First-principles data

Crystal; Space group; Case; Functional; Remark; Result; observed
2H-tungsten ditelluride; -; Ti substitutional on W, 5.56% Ti doping; HSE06; -; "calculated widest DOS gap near the Fermi level E_F 0.746 eV; largest local spin magnetic moment μ_spin 0.253 Bohr magnetons"; WTe2 (6-layer polytype, Pmn21): band gap = 0.03 eV (film, doped, 2 layers, 10 K, ARPES)
tetragonal Ta5Mo3 intermetallic; P4/mmm; (110)-oriented surface, t_film = 11.4 Å; r2SCAN+SOC; -; work function 4.71 eV; -
LiSb3O8; P21/c; neutral Li vacancy, 48-atom cell, from the pure elements; HSE06; doubtful: it includes the strain energy of another functional's geometry; formation energy 7.21 eV; -
monoclinic copper cadmium gallium sulfide (CuCdGaS3); Cm; (010)-oriented surface, t_film = 5.7 Å; HSE06; -; "average nearest-neighbor distance ⟨d_NN⟩ 2.281 angstrom; distance between the top and bottom atomic planes of the slab 4.298 angstrom; shortest interatomic distance 2.178 angstrom"; -
monoclinic Zr3Ti5Cd4Au4 intermetallic; Pm; -; PET-OMat-S (machine-learned potential); -; average volume per atom 19.3 Å³ per atom; -
Ta6W5Al; C2/m; Re substituting for W (site 3 of 3), 1 in 10; PBEsol; -; electronic DOS in a window of about ±0.4 eV centered on the Fermi energy 0.602 states/eV per atom; -
monoclinic hafnium molybdenum oxide (HfMoO5); Pm; -; PBEsol; -; formation energy -2.55 eV/atom; -
tetragonal yttrium rhodium arsenide (YRh2As2); P4/nmm; neutral Y vacancy, relative to the pure elements, supercell of 30 atoms; r2SCAN-L; doubtful: it includes the strain energy of another functional's geometry; formation energy 3.61 eV; -
ZrAuGe2; P4/nmm; (100) surface, 13.6 Å film; PET-OMAD-S (machine-learned potential); -; surface formation energy 1.45 J/m^2; -
triclinic Ta3W2Mo2 intermetallic; P-1; (010)-oriented surface, t_film = 17.9 Å; r2SCAN+SOC; -; electronic DOS in a window of about ±0.2 eV centered on the Fermi energy 0.672 states/eV per atom; -
ScInGaCrO6; R3; -; AM05; -; largest local spin magnetic moment μ_spin 2.755 Bohr magnetons; -
monoclinic Li2AgAsSe3S; Cm; -; HSE06; doubtful; average electron effective mass 0.53 m_e; -
rock salt plutonium monophosphide; -; -; PBEsol; -; cell parameter a 5.573 angstrom; a = 5.659 Å (NaCl type)
Pd5Cu7; C2/m; -; HSE06; doubtful: it includes the strain energy of another functional's geometry; formation energy -0.17 eV/atom; -
Y3Ni6Al2; Im-3m; Zn substituting for Al, 1 in 8; PBEsol; -; electronic DOS in a window of about ±0.4 eV centered on the Fermi energy 0.630 states/eV per atom; -
cubic Ca3NTe; Pm-3m; neutral Te vacancy, cell size N_atoms = 40; PBEsol; -; electronic DOS in a window of about ±0.4 eV centered on the Fermi energy 0.453 states/eV per atom; -
Ti3V2Mo; Cmmm; -; HISS; "not the ground state; doubtful"; calculated bandgap energy 0.00 eV; -
tetragonal AgCuHgGeTe4; I-4; Na substitutional on Hg, on 1 of 5 sublattice sites; r2SCAN; -; substitution energy E_sub -1.11 eV; -
orthorhombic Hf4Zr3Ti intermetallic; Pmn21; Nb substitutional on Zr (site 1 of 2), on 1 of 12 sublattice sites; r2SCAN+SOC; -; electronic DOS in a window of about ±0.4 eV centered on the Fermi energy 0.997 states/eV per atom; -
monoclinic cobalt titanium sulfide (CoTi2S4); C2/m; -; HSE06; -; calculated bandgap energy 0.00 eV; -
monoclinic ZrTiSe2Te2; P2/m; atomically thin sheet, 3-layer slab; r2SCAN+SOC; -; electronic DOS in a window of about ±0.2 eV centered on the Fermi energy 0.229 states/eV per atom; -
rhombohedral calcium zirconium phosphide (CaZrP2); R3m; (11-20)-oriented surface, t_film = 5.7 Å; HSE06; -; calculated bandgap energy 0.49 eV; -
tetragonal cesium rubidium hydride (CsRbH2); P4/mmm; Ba substitutional on Cs, on 1 of 8 sublattice sites; r2SCAN+rVV10; doubtful: it includes the strain energy of another functional's geometry; substitution energy E_sub 0.92 eV; -
monoclinic Sn3Ge4Si5; Pm; neutral Si vacancy (site 5 of 5), relative to the pure elements, supercell of 24 atoms; WC; doubtful: it includes the strain energy of another functional's geometry; formation energy 1.36 eV; -